DFT results

formula; symmetry; case; method; remark; result; experiment
ZrTa7; P4/mmm; -; PET-OMat-S (machine-learned potential); -; "modulus of rigidity (Hill average) 27.71 GPa; VRH Young's modulus 78.65 GPa; elastic tensor component C11 203.9 GPa; elastic tensor component C12 142.0 GPa; elastic tensor component C13 144.4 GPa; elastic tensor component C33 187.1 GPa"; -
Hf2Ti2O; P4/mmm; -; LAK; -; N(E) within ~0.2 eV of E_F 0.623 states/eV per atom; -
tetragonal Ta2Ge; I4/mcm, tetragonal; cell parameters taken from Hf2Ge; DFT (r2SCAN); -; "mean nearest-neighbour distance 2.749 Å; average Ta-site bond length (15 nearest neighbors) 3.205 Å"; -
Sn6As5P; Cm; -; r²SCAN+rVV10; -; computed E_gap 0.29 eV; -
WNi4Cu; F-43m; -; WC; doubtful: it includes the strain energy of another functional's geometry; E_form 0.03 eV/atom; -
orthorhombic Sr2CdO3; Imm2, orthorhombic; ε_biax = +0.8% in the (001) plane; AM05; -; "E_strained − E_unstrained 1.208 meV atom⁻¹; mean in-plane stress (negative in compression) 1.504 GPa"; -
trigonal La2ZrN3; P-3m1, trigonal; -; DFT-PBEsol; -; computed E_gap 0.00 eV; -
cubic BaSnO3; Pm-3m; -; optB86b-vdW; -; volume 14.3 Å³ per atom; volume 13.87 Å³/atom (diffraction)
tetragonal Cd2GeSe4; I-4, tetragonal; -; DFT (r2SCAN); -; hole conductivity effective mass (directional harmonic mean) 0.349 mₑ; -
hexagonal AgCuNi2O4; P-6m2, hexagonal; -; hybrid DFT (HSE06); -; "N(E) within ~0.2 eV of E_F 0.271 states/eV per atom; spin polarization near E_F 100 %; maximum local spin moment 1.311 Bohr magnetons"; -
trigonal Pt2SSe2Te; P3m1, trigonal; -; r²SCAN+rVV10; -; E_form -0.41 eV/atom; -
LaScSbTe; R3m; -; DFT-PBEsol; -; E_form -1.27 eV/atom; -
orthorhombic BeZn4SeTe4; Imm2, orthorhombic; ε_biax = +0.5% in the (100) plane; DFT (r2SCAN); -; static dielectric constant ε_0 10.1; -
orthorhombic CaMgSi3; Pmn21, orthorhombic; -; DFT (LDA); doubtful: it includes the strain energy of another functional's geometry; E_form -0.12 eV/atom; -
tetragonal SrLiSF; P4/nmm, tetragonal; -; r²SCAN+SOC; -; volume 17.5 Å³ per atom; -
rhombohedral Sc4PdNi2Cu; R-3m, rhombohedral; [0001]–[1-100] shear strain: +3%; DFT (r2SCAN); without LO-TO splitting; highest Γ-point phonon frequency 269 cm^-1; -